Crystal; Space group; System; measured; Functional; Remark; Result
SrPtAs; P63/mmc; -; a = 4.245, c = 8.951 Å (single crystal, 298 K, single-crystal X-ray diffraction); r2SCAN; -; "cell length a 4.262 Å; lattice parameter c 9.034 Å"
amorphous HfO2 with 6.7 OH per nm²; -; "bis(ethylcyclopentadienyl)ruthenium adsorbed on a full inhibitor layer of trimethoxy(propyl)silane (bound by Si(nPr)(OMe)3 + H* → SiC5H13O2* + CH4O; 2.5 per nm²), less one molecule per cell,, 1.19 nm² cell, gas at 10 Pa"; -; transition-state theory on rev-vdW-DF2//r²SCAN+rVV10; "not checked against measurements; one patch of a glass that a learned potential made; with estimated vibrations"; log10 of the equilibrium fractional coverage of the molecular (non-dissociated) precursor state at 250 °C, ignoring its reactions -6.5
H₂S on AlN(101̄0) with every top Al capped by one NH₂ and every top N capped by one H; -; coverage 1.08 per nm², reacted: split into SH (unbound) and H (on N), 1 S-H bond opened; -; rev-vdW-DF2//r²SCAN+rVV10; "not checked against measurements; other products may be lower"; reactive adsorption energy E_ads vs. gas-phase adsorbate (more negative = stronger binding) -0.58 eV
SiHI adsorbed on Ru/Si-terminated CsCl-type RuSi(110); -; -; -; rev-vdW-DF2; -; "d_min(Si–Ru), adsorbate Si to surface Ru 2.43 Å; minimum Si(ads)-Si(surf) bond distance 2.87 Å; Si-H bond length of the adsorbed species 1.50 Å; Si-I bond length of the adsorbed species 2.52 Å"
amorphous Al2O3 between Mo(110) electrodes; -; "Mo atom (bonded to 10 Mo at 2.56 to 3.20 Å and 1 Al at 2.57 Å; in the electrode's outer plane) in a stack"; -; r2SCAN; "one small model of the interface; the stack has a lower, rebuilt form"; net atomic charge of Mo from Bader analysis of the ground state -0.48 e
free-standing (001)-cut membrane of rutile-structured SnO₂ (P42/mnm) comprising 16 cationic layers; -; uncovered surfaces; -; r²SCAN+rVV10; not checked against measurements; "tensile surface stress along the 4.75 Å in-plane lattice vector (compression negative) 2.73 N/m; in-plane surface stress normal to the 4.75 Å lattice vector (positive = tensile) 2.73 N/m; unsigned shear surface stress along the cell's 4.75 Å side 0.00 N/m"
missing O atom near the interface of amorphous SiO₂ with amorphous InGaZnO₄; -; 1.6 Å into the amorphous SiO2 from interface 1, total charge 0, reaction: the O vacancy + H2 → 2 H on its cations; -; HSE06 + transition-state theory with a kT/h prefactor; "one path at one site in one model; the bonds that change differ from those named; may include a change elsewhere in the stack; not checked against measurements"; "log10 k_f (k_f in s⁻¹, ZPE-corrected) at 125 °C -11.3; log10 k_f (k_f in s⁻¹, ZPE-corrected) at 400 °C -1.2; base-10 logarithm of the reverse rate constant (s⁻¹) including zero-point energy at 125 °C -13.9; base-10 logarithm of the reverse rate constant (s⁻¹) including zero-point energy at 400 °C -2.7"
α-cristobalite SiO₂(101) at a single-silanol coverage of 4.9 groups/nm²; -; "etch step (*O)SiF3 + MeOH(g) → *OH + SiF3(OCH3)(g) (MeOH breaking the last Si-O back bond; once the site has reacted with 2 HF), simulation box with 1.63 nm² in-plane area"; -; r²SCAN+rVV10; "the saddle covers only a later part of the step; charges from the smooth valence density"; "net atomic charge of the reacting Si in the TS from Bader analysis 3.29 e; net atomic charge of the reacting H in the TS from Bader analysis 0.65 e"
amorphous In-Ga-Zn-O (In:Ga:Zn = 4:1:1); -; "O atom (neighbours Zn at 1.94 Å (which has 4 O), Zn at 1.95 Å (4 O), In at 2.10 Å (5 O), In at 2.38 Å (6 O); 2.38 Å from the defect) at interstitial H (charge 0; as H on metal; nearest metals Zn at 2.0 Å, In at 2.2 Å, Zn at 2.6 Å, In at 2.8 Å and In at 3.1 Å)"; -; r2SCAN; "a learned potential made the glass; the structure isn't a minimum in HSE06; this form is never the stable one in HSE06"; "oxygen-17 isotropic hyperfine coupling (HFC) -17.9 MHz; ¹⁷O hyperfine principal value (smallest in magnitude) 0.6 MHz; principal value of A(¹⁷O) with the second-largest magnitude 0.6 MHz; largest-magnitude principal component of the oxygen-17 hyperfine interaction -54.8 MHz"
initially bare Cu(111), after adsorbing 6.1 H per nm²; -; reaction 1/2 H2(g) → H(surface), 0.66 nm² cell; -; RPBE//r²SCAN+rVV10; r2SCAN+rVV10 missed its lab check; "avg. reaction energy, zero to current coverage -0.08 eV; coverage-averaged reaction energy, 4.6 nm⁻² → this coverage -0.09 eV"
CHCHCHCHCHO* + O* → CHCHCHCHCO* + OH* on Rh(111); -; -; -; optB88-vdW//rev-vdW-DF2; not checked against measurements; energy of reaction with all species adsorbed separately -0.10 eV
the reaction O2* → 2 O* on Si-terminated tetragonal MoSi2(112) precovered with 12.1 O per nm²; -; 1.24 nm² cell; -; RPBE//rev-vdW-DF2; "the layer has a lower arrangement that the search missed; the surface itself rearranges; the layer rearranges into a higher form than its reference, and a lower one may exist; may include a further rebuilding of the surface; the path may rise further; any barrier to entering the layer is left out; only an estimate, as no saddle converged"; E_TS − E(gas-phase reactant) -1.32 eV
(110) silicon with a SiO₂ overlayer; -; Si dangling bond (backed by three Si, a centre of the Pb family) near the interface, 0.7 Å into the Si from interface 2, total charge 0, reaction: Si• + HF → Si-F + H; -; LC-ωPBE; "one path at one site in one model; the released atom ends up bonded, not free; an end point may not be fully relaxed; the path dips below its start; not checked against measurements"; E_IS relative to neutral DB + HF(g) 0.50 eV
amorphous Ga-Zn oxide (Ga:Zn = 1:2); -; Zn atom (bonded to 4 O at 1.97 to 2.06 Å), defect-free, quenched sample 2; -; r²SCAN with semicore states; "such values missed their lab check; a learned potential made the glass"; QCC C_Q for Zn-67 17.3 MHz
pristine (010) facet of Pnma NiSi (smallest lattice constant b); -; "surface Ni atom (bonded to 4 Si, and to C of the adsorbate; 0.1 Å below the adsorbate-free surface's top heavy atom) beside intact adsorbed CF, θ = 0.89 nm⁻²"; -; RPBE ΔSCF on r²SCAN+rVV10 geometries; "its lab check passed, but had no case like this; the thin slab distorts; the surface is metastable, as it has a lower form; a bond of the surface opens"; Ni 2p3/2 CLS relative to the substrate component -0.66 eV
ZrCuGeAs; P4/nmm; -; a = 3.716, c = 9.564 Å (single crystal, single-crystal X-ray diffraction); r2SCAN; -; "cell length a 3.711 Å; lattice parameter c 9.668 Å"